Sn₂Te₂SSe [Cm]; RPBE+D3+SOC (remark: doubtful: it includes the strain energy of another functional's geometry); ΔHf -0.2 eV atom⁻¹
2H-WS₂ [P6₃/mmc], 2D slab, 1 layer; DFT (LDA); ΔHf -1.0 eV atom⁻¹
Hf₂Ti₂AuZn intermetallic [Cm]; PW91; ΔHf -0.3 eV atom⁻¹
MoCrAs₂I₂, 2D slab; revPBE (remark: doubtful: it includes the strain energy of another functional's geometry); ΔHf 0.1 eV atom⁻¹
cesium tin iodide CsSnI₃ [Pnma]; DFT-r2SCAN (remark: doubtful: it includes the strain energy of another functional's geometry); ΔHf -1.2 eV atom⁻¹
ordered Ge₁.₅Sn₁.₅N₄ [C2]; DFT-PBEsol; ΔHf 0.1 eV atom⁻¹
scandium indium gallium nitride ScInGaN₃ [P3m1]; PET-OMat-S (machine-learned potential); ΔHf -0.5 eV atom⁻¹
ordered Cd₀.₅Hg₀.₅S [Cm]; DFT-r2SCAN (remark: doubtful: it includes the strain energy of another functional's geometry); ΔHf -0.5 eV atom⁻¹
ZrSeTe [P3m1], 2D slab, 1 layer; MACE-MPA-0 (machine-learned potential) (remark: doubtful: it includes the strain energy of another functional's geometry); ΔHf -1.1 eV atom⁻¹
GeSb₂Se₂Te₂ [R3m]; rev-vdW-DF2; ΔHf -0.2 eV atom⁻¹
PbSO3 [P21/m]; DFT-r2SCAN; ΔHf -1.5 eV atom⁻¹; vs observed: PbSO3 (phase not stated): formation enthalpy -1.389 eV/atom (298 K)
barium lead germanide BaPbGe₂ [C2/m]; PET-OMAD-S (machine-learned potential); ΔHf -0.3 eV atom⁻¹
BiSb3S3Te3 [Cm]; rev-vdW-DF2; ΔHf -0.3 eV atom⁻¹
Li₃PSe₂S₂ [Fmm2]; PET-OMat-S+D3(BJ) (machine-learned potential); ΔHf -0.9 eV atom⁻¹
sinoite (Si₂N₂O); MACE-MPA-0 (machine-learned potential); ΔHf -1.7 eV atom⁻¹; vs observed: formation enthalpy -887.5 kJ/mol, or -1.84 eV/atom (sinoite, 298.15 K)
YSc2N3 [C2/c]; DFT (LDA) (remark: doubtful: it includes the strain energy of another functional's geometry); ΔHf -2.2 eV atom⁻¹
BiSbSeTe2 [R3m]; SevenNet-l3i5+D3(BJ) (machine-learned potential); ΔHf -0.3 eV atom⁻¹
NiPt₂Pd₃SiGe₂ [Pm]; MACE-MPA-0 (machine-learned potential); ΔHf -0.5 eV atom⁻¹
Ti₂SiGeN₄O₂ [P1]; DFT-PBE; ΔHf -1.4 eV atom⁻¹
pyrite-type RhSe2 [Pa-3]; DFT-PBE; ΔHf -0.4 eV atom⁻¹
silver aluminum telluride AgAlTe₂ [I-42d]; WC; ΔHf -0.2 eV atom⁻¹
VZrTeS₇ [P1]; DFT-PBE; ΔHf -0.7 eV atom⁻¹
double perovskite AgCs₂SbCl₆; PBE+D3; ΔHf -1.5 eV atom⁻¹
spherocobaltite (CoCO₃); DFT-r2SCAN (remark: not the ground state); ΔHf -1.4 eV atom⁻¹; vs observed: formation enthalpy -722.7 kJ/mol (powder, 298 K, tabulated standard enthalpy of formation)